MgCd2Sn (P4/mmm) | r²SCAN | V/N: 22.6 Å³/atom
trigonal VInBiF$_{6}$ (No. 143) | N12-SX | net spin moment: 0.33 μB/atom
triclinic NS$_{2}$O (No. 2), external pressure of 8 GPa | DD-r2SCANH | calculated direct gap E$_{g}$,dir: 3.356 eV
rhombohedral ordered In$_{0.875}$Al$_{0.125}$As (No. 160) | GGA-PBEsol | V/N: 27.5 Å³/atom
hexagonal ScNb$_{2}$B$_{6}$ (No. 191) | GGA-PBEsol | resistivity ρ at 300 K: 6.9 μΩ-cm
Ge7STe6 (R-3m) | SevenNet-0 (machine-learned potential) | heat of formation: -0.11 eV/atom
tetragonal ordered Hf$_{0.5}$Zr$_{0.5}$Hg (No. 99) | GGA-PBEsol (remark: without LO-TO splitting) | highest optical phonon frequency at Γ: 174 cm^-1
hexagonal Zr$_{6}$PdSi$_{2}$ (No. 189) | rSCAN | heat of formation: -0.64 eV/atom
rhombohedral Ti$_{2}$GaN (No. 166) | PET-OMat-S (machine-learned potential) (remark: without LO-TO splitting) | highest optical phonon frequency at Γ: 595 cm^-1
Tl3GaO4Cl4 (Fmm2) | rVV10 | heat of formation: -1.00 eV/atom
rhombohedral chromium diboride (No. 166) | r²SCAN | density of states within about 0.2 eV of the Fermi energy: 0.369 states/eV per atom
tetragonal BeZnPb$_{2}$As$_{4}$ (No. 121) | PET-OMAD-S (machine-learned potential) | V/N: 24.6 Å³/atom
tetragonal LaCuSb (No. 109) | MACE-MPA-0 (machine-learned potential) | softest optical mode frequency at q = 0 (negative if unstable): 46.93 cm^-1
hexagonal In$_{3}$V$_{2}$NiSe$_{6}$ (No. 189) | MACE-MPA-0 (machine-learned potential) | heat of formation: -0.38 eV/atom
monoclinic SnPbGe$_{3}$Si$_{3}$ (No. 6), +1.6% (001) biaxial strain, out-of-plane dimension fixed | WC | calculated energy band gap: 0.00 eV
tetragonal LaSc$_{2}$In (No. 123), with the lattice vectors of LaY$_{2}$In | r²SCAN | density of states within about 0.2 eV of the Fermi energy: 1.129 states/eV per atom | ⟨v$_{F}$⟩: 2.483 10⁵ m/s
h-TiAl$_{2}$, -3% (100) biaxial strain, out-of-plane dimension fixed | PET-MAD-S 1.6 (machine-learned potential) (remark: without LO-TO splitting) | highest optical phonon frequency at Γ: 394 cm^-1
tetragonal AgCu$_{2}$Pt (No. 119) | OFR2 (remark: doubtful) | ⟨v$_{F}$⟩: 7.838 10⁵ m/s
HfWTi2C4 (R3m) | GGA-PBEsol | heat of formation: -0.72 eV/atom
monoclinic CsK$_{2}$Rb$_{2}$F$_{5}$ (No. 12), under uniaxial strain of -2% in the [001] direction | GGA-PBEsol | softest optical mode frequency at q = 0 (negative if unstable): 49.14 cm^-1 | mean high-frequency relative permittivity: 2.181 | long-wavelength refractive index n$_{∞}$ averaged over polarisation directions: 1.477
trigonal hafnium oxide (No. 164) | SCAN | calculated direct gap E$_{g}$,dir: 5.368 eV; vs experiment: HfO2 (monoclinic, P21/c): smallest direct gap = 5.61 eV (powder, 300 K, diffuse reflectance)
orthorhombic Ir$_{2}$NiAgAl$_{4}$ (No. 65) | r2SCAN+rVV10 | heat of formation: -0.64 eV/atom
tetragonal GaAl$_{2}$As$_{2}$Sb (No. 119), under uniaxial strain of +2.25% in the [100] direction | GGA-PBEsol | V/N: 25.2 Å³/atom
trigonal HgMg$_{3}$STe$_{3}$ (No. 156) | r²SCAN | softest optical mode frequency at q = 0 (negative if unstable): 22.14 cm^-1